DFT results

| formula | symmetry | case | functional | result | experiment |
|---|---|---|---|---|---|
| Ga2Al2B3As7 | R3m | in the unit cell of Ga2Al2B3P7 | PBEsol | mean density of states in a window of roughly ±0.4 eV centred on E_F 0.065 states/eV per atom | - |
| zirconium sulfide (ZrS) | F-43m | - | PET-OMat-S (machine-learned potential) | volume per atom 24 A^3/atom | ZrS (P4/nmm): volume = 19.88 Å³/atom (diffraction) |
| Yb2O2S | P-3m1 | at 3 GPa | HSE06 | volumetric strain -2.041 % | - |
| TaSi3C4 | Amm2 | pressurized to 12 GPa | GFN1-xTB (tight binding) | volume per atom 11 A^3/atom | - |
| ordered AlSb0.875As0.125 | Fmm2 | - | PET-OMAD-S+D3(BJ) (machine-learned potential) | lowest optical-branch frequency at the BZ center (negative for an imaginary mode) 56.66 cm⁻¹ | - |
| ordered AgTaSe2.5S0.5 | Cm | - | PBEsol | mean density of states in a window of roughly ±0.2 eV centred on E_F 0.085 states/eV per atom | - |
| CoIr2PdGe4 | Pm | - | PET-OMat-S (machine-learned potential) | modulus of rigidity (Hill average) 66.03 GPa; Young's modulus E in the Hill approximation 173.5 GPa; Poisson's ratio (Hill) 0.314; longitudinal wave velocity of the polycrystalline aggregate 4.652 km/s; transverse wave speed c_T in a polycrystalline solid 2.424 km/s; θ_D from the mean sound velocity 323.7 K | - |
| Fe3Co4Sn | P4/mmm | - | TM | mean density of states in a window of roughly ±0.2 eV centred on E_F 0.606 states/eV per atom; spin polarisation of the electronic states near the Fermi level -44.65 %; max. atomic spin moment m_s 2.854 μB | - |
| IrCu11 intermetallic | P-62m | - | SevenNet-l3i5 (machine-learned potential) | modulus of rigidity (Hill average) 43.03 GPa; Young's modulus E in the Hill approximation 118.8 GPa; stiffness matrix element C11 233.1 GPa; stiffness matrix element C12 164.1 GPa; stiffness matrix element C13 112.0 GPa; stiffness matrix element C33 255.9 GPa | - |
| TiPdSi | P63mc | - | PBEsol | mean density of states in a window of roughly ±0.2 eV centred on E_F 0.397 states/eV per atom; modulus of rigidity (Hill average) 70.52 GPa; Young's modulus E in the Hill approximation 184.9 GPa; ΔE relative to Pnma 127.6 meV per atom; Poisson's ratio (Hill) 0.311; longitudinal wave velocity of the polycrystalline aggregate 6.145 km/s | - |
| Fe3Si | Fm-3m | -4.5% uniaxial strain along [111] | HSE06 | computed VBM–CBM gap 0.0 eV | unstrained Fe3Si (Fm-3m): band gap = 0 eV (metallic, no gap) |
| AlMo3 intermetallic | Fm-3m | - | SCAN | volume per atom 15 A^3/atom | - |